Calculated properties

Q: What does LDA give for ordered In0.25Ga0.75Te in P3m1?
A: The cell volume per atom is 30.5 Å^3/atom.

Task: estimate the r2SCAN result for zinc-blende Si0.5Ge0.5.
Answer: cell volume per atom 21.5 Å^3/atom

Task: estimate the r2SCAN result for Pt1 Si4 Ti1 in Amm2.
Answer: cell volume per atom 14.2 Å^3/atom

Q: What does PBE+D3(BJ) give for A-La2O3 (-1.5% biaxial strain in the (0001) plane)?
A: The cell volume per atom is 16.2 Å^3/atom.
Experimentally, unstrained La2O3 (Ia-3) has a volume of 18.62 Å³/atom (diffraction).

Task: estimate the PBE+U result for Cr1 O5 Si1 Sr1 in C2/c.
Answer: cell volume per atom 12.2 Å^3/atom

Task: estimate the MACE-MPA-0 (machine-learned potential) result for TaNb2C3 in P-3m1.
Answer: cell volume per atom 11.4 Å^3/atom

Task: estimate the SevenNet-0 (machine-learned potential) result for Cl4 Cu1 Rb2 in Cmce (+2% biaxial strain in the (001) plane).
Answer: cell volume per atom 30.4 Å^3/atom
As measured, unstrained Cl4 Cu1 Rb2 (Cmce) has a volume of 28.70 Å³/atom (diffraction).

Q: What does PBE give for Cu2 Ni1 Ru1 in P4/mmm?
A: The cell volume per atom is 12.4 Å^3/atom.

Task: estimate the PET-OMat-S (machine-learned potential) result for WMoO6 in Fm-3m (+1% biaxial strain in the (001) plane).
Answer: cell volume per atom 14.4 Å^3/atom

Q: What does PET-MAD-S 1.6 (machine-learned potential) give for ordered PbS0.25Se0.75 in I4/mmm?
A: The cell volume per atom is 28.9 Å^3/atom.

Task: estimate the MACE-MPA-0 (machine-learned potential) result for RbLuAsI in R3m (at 4 GPa).
Answer: cell volume per atom 30.7 Å^3/atom

Q: What does SevenNet-l3i5 (machine-learned potential) give for Ge2 Hf1 O8 Si1 in P2/m?
A: The cell volume per atom is 10.0 Å^3/atom.

Task: estimate the PBEsol result for Hf1 N3 Ti2 in P-3m1 (-1% uniaxial strain along [0001]).
Answer: cell volume per atom 10.0 Å^3/atom

Q: What does PBE+D3(BJ) give for zinc-blende CdTe in F-43m?
A: The cell volume per atom is 34.6 Å^3/atom.
As measured, it has a volume of 34.01 Å³/atom (diffraction).

Q: What does PBEsol give for Hf2 S10 Ti1 Zr2 in R-3m?
A: The cell volume per atom is 17.9 Å^3/atom.

Task: estimate the SevenNet-0 (machine-learned potential) result for As2 In3 Sb1 in P3m1.
Answer: cell volume per atom 31.9 Å^3/atom

Task: estimate the PBE result for In2 Ni3 S2 in R-3m (+1.5% uniaxial strain along [0001]).
Answer: cell volume per atom 16.7 Å^3/atom

Task: estimate the PBE result for Ba1 Ge1 O2 S1 in P4/mmm.
Answer: cell volume per atom 16.4 Å^3/atom

Task: estimate the GFN1-xTB (tight binding) result for ordered Si0.125Ge0.875 in Pmm2.
Answer: cell volume per atom 24.0 Å^3/atom

Q: What does PBE give for Hf1 O2 Pb1 S1 in P4/mmm (at 9 GPa)?
A: The cell volume per atom is 16.5 Å^3/atom.

Q: What does LDA give for I1 In2 P1 in P3m1 (at 1.5 GPa)?
A: The cell volume per atom is 26.0 Å^3/atom.

Q: What does PET-OMat-S (machine-learned potential) give for ordered Al0.2Sc0.8N in R-3m (+1% biaxial strain in the (0001) plane)?
A: The cell volume per atom is 11.1 Å^3/atom.

Q: What does PBEsol give for La3YAl4O12 in Im-3m (at 6 GPa)?
A: The cell volume per atom is 10.3 Å^3/atom.

Task: estimate the PBEsol result for C1 N1 Ti1 Zr1 in R3m.
Answer: cell volume per atom 11.0 Å^3/atom

Task: estimate the r2SCAN+D3(BJ) result for Nb1 S8 Ta1 W2 in P1.
Answer: cell volume per atom 18.7 Å^3/atom

Q: What does rev-vdW-DF2 give for Au1 Li2 Sn1 in F-43m (+2.4% biaxial strain in the (111) plane)?
A: The cell volume per atom is 18.3 Å^3/atom.
In experiments on unstrained Au1 Li2 Sn1 (F-43m), the volume is 16.68 Å³/atom (diffraction).

Task: estimate the AM05 result for gamma′-Ni3Al in Pm-3m (remark: doubtful).
Answer: cell volume per atom 10.8 Å^3/atom

Task: estimate the r2SCAN result for Al1 As3 In2 in I-4m2.
Answer: cell volume per atom 26.4 Å^3/atom

Task: estimate the PBE result for B2 LaMg in Pm-3m (remark: doubtful).
Answer: cell volume per atom 31.2 Å^3/atom
Experimentally, it has a volume of 31.17 Å³/atom (diffraction).

Task: estimate the PBEsol result for Cu1 In2 in P-3m1 (at 1 GPa).
Answer: cell volume per atom 19.7 Å^3/atom

Q: What does PBE+D3 give for Sb in P6_3/mmc?
A: The cell volume per atom is 30.1 Å^3/atom.
In experiments on it, the volume is 25.11 Å³/atom (diffraction).

Task: estimate the PET-OMat-S (machine-learned potential) result for fcc Mo.
Answer: cell volume per atom 16.0 Å^3/atom
As measured, Mo (Im-3m) has a volume of 15.59 Å³/atom (diffraction).